formula & space group & system & functional & remark & result & measured \\
\hline
RbKTl$_{2}$Br$_{3}$Cl & Pm, no. 6 & - & r2SCAN meta-GGA & - & mean electron effective mass 0.46 electron masses & - \\
HfV$_{4}$Se$_{10}$ & P$\bar{3}$m1, no. 164 & - & rVV10 & - & formation energy -0.73 eV per atom & - \\
spinel MgTi$_{2}$O$_{4}$ & - & +2% biaxial strain in the (110) plane & PET-OMat-S (machine-learned potential) & without LO-TO splitting & highest zone-center phonon frequency 604 cm⁻¹ & - \\
In$_{2}$AlPAs$_{2}$ & P3m1, no. 156 & - & DFT (PBEsol) & without LO-TO splitting & highest zone-center phonon frequency 356 cm⁻¹ & - \\
MgMnCo$_{2}$ & P4/mmm, no. 123 & -0.75% biaxial strain in the (001) plane & r2SCAN meta-GGA & - & lattice constant a 2.841 Å; lattice constant c 6.142 Å; density 6.600 g/cm³; mean distance to the nearest neighbour 2.469 Å; shortest distance from Co to its first shell of neighbours 2.404 Å; longest distance from Co to its first shell of neighbours 2.841 Å & - \\
CaPdAl$_{6}$ & P4/mmm, no. 123 & -2.4% biaxial strain in the (001) plane & HISS & - & density of states within about 0.2 eV of the Fermi level 0.232 states/eV per atom; mean in-plane stress, positive in tension -1.813 GPa & - \\
VZn$_{3}$ & Pm$\bar{3}$m, no. 221 & - & r2SCAN meta-GGA & - & electron-phonon coupling constant λ 0.150; electrons' mean free path at 300 K 12.25 nm & - \\
CrS & P6$_{3}$/mmc, no. 194 & on the lattice of CrSe & HSE06 hybrid DFT & - & lowest optical phonon at the zone centre (negative if imaginary) -878.6 cm⁻¹ & - \\
CsInS$_{2}$ & I$\bar{4}$m2, no. 119 & - & DFT-LDA & doubtful & hole mass (harmonic mean over directions) 1.188 m_e & - \\
MgLuNO & P4/mmm, no. 123 & - & r2SCAN meta-GGA & - & lowest optical phonon at the zone centre (negative if imaginary) 111.0 cm⁻¹ & - \\
Sc$_{3}$YO$_{6}$ & R$\bar{3}$, no. 148 & - & DFT (PBEsol) & - & mean electronic relative permittivity 4.556; long-wavelength refractive index (mean over directions) 2.135; birefringence (extraordinary less ordinary index) 0.018 & - \\
Cs2AgAuTe2 & P-6m2 & -1% uniaxial strain along [0001] & BEEF-vdW & - & energy relative to the unstrained cell 0.359 meV/atom; uniaxial stress, positive in tension -0.258 GPa & - \\
MgZn$_{2}$PBr$_{3}$ & Pm, no. 6 & on the lattice of CdZn2PBr3 & HSE06 hybrid DFT & - & calculated smallest direct gap 2.826 eV & - \\
MgHfAg4 & Cmmm & at 3 GPa & r2SCAN meta-GGA & without LO-TO splitting & highest zone-center phonon frequency 243 cm⁻¹ & - \\
ScTa$_{2}$Zn$_{6}$ & P6/mmm, no. 191 & - & PET-OMat-S (machine-learned potential) & - & lowest optical phonon at the zone centre (negative if imaginary) 79.82 cm⁻¹ & - \\
SiSeS & I2$_{1}$2$_{1}$2$_{1}$, no. 24 & - & DFT (PBEsol) & - & shear modulus (Hill average) 17.36 GPa; Young's modulus (Hill average) 42.22 GPa; highest zone-centre vibration of the computed cell 526.0 cm⁻¹; energy of mixing from SiS2 and SiSe2 in the I-42d structure 6.411 meV/atom; Poisson's ratio (Hill average) 0.216; longitudinal speed of sound in a polycrystal 3.829 km/s & - \\
RbYO$_{2}$ & P6$_{3}$/mmc, no. 194 & on the lattice of CsYO2 & RS-DDH & - & calculated smallest direct gap 5.504 eV & - \\
CuAlS2 & P63/mmc & +2.4% uniaxial strain along [11-20], other dimensions held & GAM & without LO-TO splitting & highest zone-center phonon frequency 453 cm⁻¹ & unstrained CuAlS2 (I-42d): highest zone-centre phonon = 446 cm⁻¹ (single crystal, 300 K, Raman scattering) \\
wurtzite CdSe & P63mc & - & PET-MAD-S 1.6 (machine-learned potential) & - & volume 28.8 Å³ per atom & volume = 28.05 Å³/atom (diffraction) \\
rhombohedral LaGaO3 & R-3c & - & HSE06 hybrid DFT & - & calculated band gap 5.48 eV & LaGaO3 (Pnma): band gap = 4.4 eV \\
ilmenite-type MgGeO3 & R-3 & - & CHGNet 0.3.0+D3(BJ) (machine-learned potential) & - & volume 9.9 Å³ per atom & volume = 9.67 Å³/atom (diffraction) \\
Ca2Zr3O8 & C2/m & - & DFT-LDA & - & formation energy -3.70 eV per atom & - \\
ZrMoS3Te & P3m1 & at 4 GPa & rVV10 & - & volume 20.5 Å³ per atom & - \\
Ba$_{2}$YTaO$_{6}$ & C2/m, no. 12 & on the lattice of Ba2LaTaO6 & HSE06 hybrid DFT & - & mean distance to the nearest neighbour 2.237 Å; mean distance from the Y site to its 6 nearest neighbours 2.300 Å & - \\
CuNiGe$_{3}$O$_{8}$ & Cm, no. 8 & - & r2SCAN+rVV10 & - & formation energy -1.55 eV per atom & - \\
PtAg3 & P4/mmm & - & DFT (PBEsol) & - & resistivity times mean free path, ρλ (in the basal plane) 7.950 10⁻¹⁶ Ω m²; resistivity times mean free path, ρλ (along c) 12.65 10⁻¹⁶ Ω m² & - \\
beta-BaHfP$_{2}$O$_{8}$ & - & -1.5% biaxial strain in the (0001) plane & HSE06 hybrid DFT & - & calculated band gap 6.32 eV & - \\
Cd$_{3}$Pt$_{6}$CoNi$_{2}$ & C2/m, no. 12 & - & GAM & - & density of states within about 0.4 eV of the Fermi level 0.968 states/eV per atom; spin polarisation near the Fermi level -62.22 %; largest spin moment on one atom 2.207 μB & - \\
Ti$_{3}$Ni$_{2}$Ga & P4/mmm, no. 123 & - & HSE06 hybrid DFT & - & volume 14.2 Å³ per atom & - \\
Cu3Ag & Cmmm & - & r2SCAN meta-GGA & - & density 9.531 g/cm³; mean distance to the nearest neighbour 2.630 Å; lattice constant a 5.311 Å; lattice constant b 7.350 Å; lattice constant c 2.665 Å; mean distance from the Cu site to its 12 nearest neighbours 2.640 Å & - \\
KHBr$_{2}$ & R$\bar{3}$m, no. 166 & - & r2SCAN meta-GGA & - & calculated band gap 5.24 eV & - \\
Zr8Si3Ge & P422 & - & DFT (PBEsol) & - & lowest optical phonon at the zone centre (negative if imaginary) 132.8 cm⁻¹ & - \\